At the HSE06@PBE level, an AlKMo2O8(10-10) slab [P-3m1, trigonal] (9.7 Å thick film) shows an electron affinity χ of 5.52 eV.
At the PBEsol level, a 2D sheet of ordered ZrSeTe0.25S0.75 (remark: doubtful) shows an IP of 5.53 eV.
According to PBE+D3, a 2D sheet of BiSb3Se3Te3 [Cm, monoclinic] (number of layers: 2) has a cleavage energy Ecl of 0.39 J m⁻².
According to HSE06@PBE, an AsGa3P2(010) slab [Imm2, orthorhombic] (5.8 Å thick film) has an IP of 5.50 eV.
According to PBEsol+D3(BJ)+SOC, A-La2O3 has a computed lowest direct band-gap energy E_dir of 3.839 eV. As measured, La2O3 (C-form, Ia-3) has an optical gap of 5.6 eV (film, onset of strong absorption, UV absorption edge).
At the LDA level, BN [P-6m2, hexagonal] shows a computed energy band gap of 4.21 eV. As measured, BN (P-6m2) has an optical gap of 6.04 eV (deep-UV cryogenic micro-photoluminescence of the exciton).
According to PBE, the neutral V_Sn defect in ordered Sn0.5Si0.5O2 [Cmmm, orthorhombic] (24-atom supercell, referenced to the pure elements) has a defect formation energy of 7.92 eV.
According to PBEsol, Mo3V [Cmmm, orthorhombic] has a compression modulus of 260 GPa.